Calculated properties

Zn4SSe3 (space group I-42m), neutral selenium antisite on the sulfur site, simulation box of 32 atoms by DD-r2SCANH → calculated widest gap near the Fermi level 2.893 eV, calculated gap between filled and empty levels 2.893 eV
Mg3Cd2Zn3O8 (space group Cm), S substituting for O (site 4 of 8), 1 in 16 by DFT-HSE06 → calculated widest gap near the Fermi level 2.251 eV, calculated gap between filled and empty levels 2.251 eV
BaPdI4O12 (space group P1), neutral vacant oxygen site (site 9 of 12), simulation box of 36 atoms by HLE17 → calculated widest gap near the Fermi level 1.506 eV, calculated gap between filled and empty levels 1.506 eV [measured: undoped BaPdI4O12 (P1): band gap 1.97 eV (UV-vis diffuse reflectance)]
Zn2SnSiN4 (space group I-4), neutral zinc antisite on the silicon site, simulation box of 40 atoms by DFT-HSE06 → calculated widest gap near the Fermi level 1.997 eV, calculated gap between filled and empty levels 0.000 eV